First-principles data

According to PBEsol, TaTiLi2 (Pmm2, No. 25) has a theoretical band gap of 0.0 eV.

At the B3LYP level, ordered GaP0.6As0.4 (I-4m2, No. 119) shows a theoretical band gap of 1.9 eV. When GaP0.6As0.4 (alloy, F-43m) is measured, the band gap is 2.1 eV (300 K).

At the PBEsol level, MoWB8 (C2/m) (+2.4% uniaxial strain along [001], other dimensions held) shows a theoretical band gap of 0.0 eV.

According to GFN1-xTB (tight binding), CSi11 (C2, No. 5) has a theoretical band gap of 0.5 eV.